Crystal  Space group  Method  Volume [Å³/atom]  experiment
monoclinic Cr₂EuO₄  P2₁/m, No. 11  r2SCAN+U  12.4  -
monoclinic Bi₂Te₃  C2/m, No. 12  DFT-PBE  36.4  Bi2Te3 (R-3m): volume 33.95 Å³/atom (diffraction)
monoclinic PF₃NH₃  Cm, No. 8  r2SCAN+D4  12.8  -
rhombohedral MnRbF₄  R3̄, No. 148  DFT-PBE  17.8  MnRbF4 (P21/c): volume 15.33 Å³/atom (293 K, diffraction)
KCu2(SO4)2(OH)·H2O  Cm  r2SCAN+rVV10  10.3  -
hexagonal LiNa₅Sb₂  P6̄m2, No. 187  DFT-r2SCAN  27.5  -
tetragonal Pd₃Rb₂F₁₂  P4̄, No. 81  DFT-r2SCAN  16.5  -
CoF2  P42/mnm  DFT-r2SCAN  11.6  volume 11.69 Å³/atom (diffraction)